Computed values

Formula & Symmetry & System & Theory & Remark & Result & measured \\
\hline
Ba₃AsBr₃ & Pm-3m & - & r2SCAN meta-GGA & - & energy of formation -2.23 eV/atom & - \\
BaCa2SeO6 & R-3 & -1% biaxial strain in the (0001) plane & DFT (PBEsol) & - & lowest optical phonon at the zone centre (negative if imaginary) 96.34 cm⁻¹; mean electronic relative permittivity 3.905; long-wavelength refractive index (mean over directions) 1.976; birefringence (extraordinary less ordinary index) -0.015 & - \\
2H-ScCuO2 & P63/mmc & at 5 GPa & DFT (PBEsol) & without LO-TO splitting & top optical phonon 769 cm-1 & - \\
Na₂ScInBr₆ & R3 & - & DFT (PBEsol) & without LO-TO splitting & top optical phonon 230 cm-1 & - \\
Cd6ZnSe7 & R3m & - & r2SCAN meta-GGA & - & volume 28.0 Å³/atom & - \\
ordered In₀.₆Ga₀.₄As & R3m & - & DFT (PBEsol) & without LO-TO splitting & top optical phonon 254 cm-1 & In0.6Ga0.4As (alloy, F-43m): highest zone-centre phonon = 255 cm⁻¹ (far-infrared reflectivity) \\
GaBrI2 & C2/m & - & PET-OMAD-S+D3(BJ) (machine-learned potential) & - & lowest optical phonon at the zone centre (negative if imaginary) 26.74 cm⁻¹ & - \\
BaTlO₆I & P312 & - & r²SCAN+rVV10 & - & mean electron mass 0.46 m_e & - \\
Sc2SiSe & P4/mmm & - & r2SCAN meta-GGA & - & density of states within about 0.2 eV of the Fermi level 0.215 states/eV per atom; mean Fermi velocity 4.940 10⁵ m/s; Drude plasma energy (mean over directions) 2.966 eV; Drude plasma energy (in the basal plane) 2.872 eV; Drude plasma energy (along c) 3.144 eV; resistivity times mean free path, ρλ (mean over directions) 33.24 10⁻¹⁶ Ω m² & - \\
CrSnO₂ & P6₃/mmc & (11-20) biaxial strain, ε = +0.75% & TASK & - & net moment 0.75 μB/atom & - \\
YPd₂Zn & Fm-3m & - & PET-OMAD-S (machine-learned potential) & - & energy of formation -0.73 eV/atom & - \\
Ti4Cr & I4/m & - & DFT-LDA & doubtful: it includes the strain energy of another functional's geometry & energy of formation 0.04 eV/atom & - \\
LaAl₂B₂ & P-3m1 & - & HSE06 hybrid DFT & - & computed band gap 0.00 eV & - \\
ordered HgS₀.₅Se₀.₂₅Te₀.₂₅ & Cm & - & Stillinger-Weber (force field) & without LO-TO splitting & top optical phonon 333 cm-1 & - \\
Sb₂Al₂N₃P & P3m1 & - & DFT (PBEsol) & - & density of states within about 0.2 eV of the Fermi level 0.341 states/eV per atom & - \\
CsHS₃ & P2₁ & - & WC & - & volume 26.7 Å³/atom & - \\
InBN₂ & P-4m2 & (110) biaxial strain, ε = -1.5% & HSE06 hybrid DFT & - & computed smallest direct gap 2.053 eV & - \\
Ti2PtNiGe2 & R3m & +2% uniaxial strain along [0001] & r2SCAN meta-GGA & doubtful & static permittivity 25.5 & - \\
Co4MnFe3 & Im-3m & - & PET-OMat-S (machine-learned potential) & - & shear modulus (Hill average) 87.24 GPa; Young's modulus (Hill average) 225.1 GPa; highest zone-centre vibration of the computed cell 306.2 cm⁻¹; energy of mixing from CoFe and CoMn in the Pm-3m structure -2.493 meV/atom; Poisson's ratio (Hill average) 0.290; longitudinal speed of sound in a polycrystal 6.003 km/s & - \\
TaVPd₂Al₂ & P-4m2 & - & vdW-DF3-opt2 & doubtful: the gap is so narrow that the bands may be crossed or inverted & computed band gap 0.08 eV & - \\
ordered Sn₀.₅Ge₀.₅Se₂ & C2 & under uniaxial strain of -2% in the [100] direction & r²SCANh & - & computed smallest direct gap 2.432 eV; energy relative to the unstrained cell 0.513 meV/atom; uniaxial stress, positive in tension -0.283 GPa & - \\
InAsO4 & Cmmm & - & r2SCAN meta-GGA & - & transverse speed of sound in a polycrystal 3.773 km/s; elastic Debye temperature 563.8 K & - \\
LiAuF₄ (lithium tetrafluoroaurate) & I4/mcm & - & optB88-vdW & doubtful: it includes the strain energy of another functional's geometry & energy of formation -1.82 eV/atom & - \\
Cs3Li3Sb2 & R-3m & - & WC & - & mean electron mass 0.18 m_e & - \\